Calculated properties

According to SevenNet-0 (machine-learned potential), La1 S6 Ti2 Y1 [Fm-3m] has a volume of 19.5 Å³/atom.
According to r2SCAN, B4 Fe2 Ni1 Pt1 [Pm] has a net magnetic moment of 0.48 μB/atom.
According to PBE+D3(BJ), Cd3 S1 Se2 [R3] (under biaxial strain of +3% in the (0001) plane, other dimensions fixed) has a computed smallest direct gap of 0.611 eV.
At the vdW-DF-C09 level, Au1 In8 Pd1 [C222] shows a formation energy of -0.13 eV/atom.
At the PBE level, GaAl2P2As [Cm] shows a lattice constant a of 20.46 Å, a lattice constant b of 3.938 Å, a lattice constant c of 6.472 Å, a density of 3.319 g/cm³, a mean distance to the nearest neighbour of 2.397 Å and a β of the conventional cell of 90.04 °.
According to SevenNet-l3i5 (machine-learned potential), Ag1 Na1 O4 [P2/m] has a formation energy of -0.39 eV/atom.
Measurements on NbN (P63/mmc) find a volume of 10.55 Å³/atom (diffraction). At the PET-OMat-S (machine-learned potential) level, δ′-NbN (initial space group P63/mmc) shows a volume of 10.9 Å³/atom.
According to r2SCAN, Cu1 O4 Pb2 Zn1 [P4/mmm] has a formation energy of -0.97 eV/atom.
As measured, Hf1 O4 Ti1 (orthorhombic, Pbcn) has a refractive index of 2.08 (film, at 550 nm, as deposited, XPS Hf:Ti 0.48:0.52). According to r2SCAN, Hf1 O4 Ti1 [P4/mmm] has a lowest optical phonon at the zone centre (negative if imaginary) of -318.3 cm⁻¹, a mean electronic relative permittivity of 6.886 and a long-wavelength refractive index (mean over directions) of 2.624.
At the PBE level, Cl3 Cs2 I3 Ni2 [Cm] (ferromagnetic configuration) shows a formation energy of -1.00 eV/atom.
According to PBE+D3(BJ), Cd2 S3 Sn2 Te1 [P3m1] has a formation energy of -0.40 eV/atom.
At the WC level, O6 Pb1 Sr2 Zr1 [P4/mmm] shows an elastic constant C33 of 286.6 GPa, an elastic constant C44 of 61.11 GPa, a Poisson's ratio (Hill average) of 0.269, a longitudinal speed of sound in a polycrystal of 6.174 km/s, a transverse speed of sound in a polycrystal of 3.472 km/s and an elastic Debye temperature of 468.8 K.
At the MACE-MPA-0 (machine-learned potential) level, Ca1 Nb2 O6 Pb1 [P4/mmm] shows an elastic constant C44 of 28.49 GPa, a Poisson's ratio (Hill average) of 0.365, a longitudinal speed of sound in a polycrystal of 6.056 km/s, a transverse speed of sound in a polycrystal of 2.789 km/s and an elastic Debye temperature of 393.1 K.
At the PBE+D3(BJ) level, H4 Mg3 O5 [P-3m1] (+2.4% uniaxial deformation along [1-100]) shows a computed band gap of 3.96 eV.
In experiments on As2 Nb1 (C2/m), the volume is 18.01 Å³/atom (295 K, diffraction). According to PBE+D3(BJ), As2 Nb1 [I4/mmm] has a volume of 16.2 Å³/atom.
According to PBE, Si4 Ti1 W2 Zr1 [Pm] has a lattice constant a of 4.925 Å, a lattice constant b of 3.982 Å, a lattice constant c of 6.209 Å, a density of 8.444 g/cm³, a mean distance to the nearest neighbour of 2.531 Å and a β of the conventional cell of 91.07 °.